## CdCu2GeSeTe3(010) [Cm], 12.8 Å film
HSE06 results
calculated lowest direct bandgap: 1.180 eV

## BiScSb2Se6 [Cm], two-dimensional crystal, 1 layer
HSE06+D3 results
calculated electronic band gap: 1.36 eV

## intermetallic TaNbMo2(110) [P4/mmm], 6.8 Å film
r2SCAN results
mean density of states in a window of roughly ±0.2 eV centred on EF: 1.065 states/eV per atom

## intermetallic CrRh3(100) [I4/mmm], 3.7 Å film
TASK results
remark: doubtful
mean density of states in a window of roughly ±0.2 eV centred on EF: 0.906 states/eV per atom
electron spin polarization in an energy window around EF: 64.63 %
highest spin moment of any atom: 3.308 μ_B

## Al5GaN5P [Cm], neutral nitrogen monovacancy (V_N) (site 4 of 5), 36-atom cell
SOGGA results
total magnetic moment per cell: 0.971 μ_B
highest spin moment of any atom: 0.048 μ_B

## BaBF5 [Amm2]
G0W0+BSE results
Eb (lowest direct exciton): 1.598 eV
energy of the first bright exciton: 9.648 eV
n_BSE(589 nm): 1.447

## PtTeCl2 [P-1], two-dimensional crystal, 4 layers
rVV10 results
me*: 0.71 m0

## intermetallic PdCu5(100) [Cmmm], 7.3 Å film
MEAM (force field) results
γ_surf: 1.46 J/m2

## Pd3Ag2Al [C2/m]
PBEsol results
mean density of states in a window of roughly ±0.4 eV centred on EF: 0.264 states/eV per atom

## barium tin oxide BaSn2O3 [Pca2_1], substitutional nitrogen impurity at the oxygen site (N_O) (site 2 of 3), 1 in 12
PBEsol+D3(BJ) results
remark: doubtful: it includes the strain energy of another functional's geometry
ΔE_sub: 3.94 eV

## titanium cobalt germanide Ti4CoGe3 [I4/mcm], (101) face, 4.4 Å film
PBEsol results
mean density of states in a window of roughly ±0.2 eV centred on EF: 0.982 states/eV per atom

## CoCa2C2N2 [C2/c]
PBEsol+DMFT results
maximum dynamically screened moment of a d shell in the paramagnetic state: 0.114 μ_B
largest instantaneous d-shell magnetic moment: 1.311 μ_B

## intermetallic TiTa(001) [P4/nmm], 6.4 Å film
MACE-MPA-0 (machine-learned potential) results
γ_surf: 1.49 J/m2

## LiAuS2 [C2/m], (100) surface, 16.8 Å film
PBEsol results
VBM depth below vacuum: 5.65 eV

## palladium nickel nitride PdNi3N [C2/m], neutral nitrogen monovacancy (V_N), 30-atom cell, from the pure elements
HSE06 results
remark: doubtful: it includes the strain energy of another functional's geometry
E_form: 0.56 eV

## iron palladium antimonide FePdSb4 [P2_1/c]
PBEsol results
remark: without LO-TO splitting
ω_max(Γ): 291 cm⁻¹

## intermetallic HfTa2Cr8Al [P3m1], substitutional niobium impurity at the tantalum site (Nb_Ta) (next to 12 Cr, 3 Hf and 1 Ta), 1 in 6
r2SCAN results
mean density of states in a window of roughly ±0.4 eV centred on EF: 0.720 states/eV per atom

## Ge4Si [Cm], substitutional boron impurity at the silicon site (B_Si) (site 2 of 2), 1 in 6
r2SCAN results
remark: doubtful
ΔE_sub: 0.89 eV

## intermetallic MnRh5In4(110) [P4/mmm], 6.7 Å film
optB88-vdW results
total magnetic moment per atom: 0.41 μB per atom

## intermetallic Ag2Al(010) [P2_1/m], 6.0 Å film
HISS results
vacuum work function: 4.13 eV

## RbH4VO2F4 [C2/c], neutral interstitial hydrogen (H_i), 24-atom cell
sX-LDA results
remark: doubtful
calculated widest gap in the density of states around EF: 3.894 eV

## zinc cadmium telluride ZnCd3Te4 [P1]
bond-order (force field) results
ΔE_mix vs. I4/m ZnTe and I4/m CdTe: 27.86 meV atom⁻¹

## strontium oxide SrO [P6_3/mmc]
PET-OMAD-S (machine-learned potential) results
average volume per atom: 19.8 Å^3/atom
measured: SrO (Fm-3m): volume = 17.19 Å³/atom (298 K, diffraction)

## InAg3P2O8 [C2/m]
r2SCAN results
me*: 0.46 m0